NaTl2RhF6 (Fm-3m): theory against experiment

### Density
| source | value | notes |
|---|---|---|
| PBEsol | 7.113 g/cm³ | calculated |
| r2SCAN | 7.06 g/cm³ | calculated |
| PBE | 6.61 g/cm³ | calculated |
| expt. | 7 g/cm³ | elpasolite, powder |

### Volume
| source | value | notes |
|---|---|---|
| LDA | 14.25 Å³/atom | calculated |
| PBEsol | 15.14 Å³/atom | calculated |
| r2SCAN | 15.26 Å³/atom | calculated |
| PET-OMAD-S (machine-learned potential) | 15.26 Å³/atom | calculated |
| vdW-DF-cx | 15.33 Å³/atom | calculated |
| PBE | 16.3 Å³/atom | calculated |
| PET-OMat-S (machine-learned potential) | 16.2 Å³/atom | calculated |
| r²SCAN+rVV10 | 14.87 Å³/atom | calculated |
| expt. | 15.49 Å³/atom | diffraction |

### Lattice constant a
| source | value | notes |
|---|---|---|
| r2SCAN | 8.47 Å | calculated |
| PBEsol | 8.461 Å | calculated |
| expt. | 8.526 Å | - |